{"formula": "LaPbSbO6", "sg": "P312", "xc": "revTPSS", "calculated band gap [eV]": 2.38}
{"formula": "zinc-blende ZnTe", "observed": "volume = 28.22 Å³/atom (diffraction)", "xc": "PET-MAD-S 1.6+D3(BJ) (machine-learned potential)", "volume [Å³ per atom]": 28.0}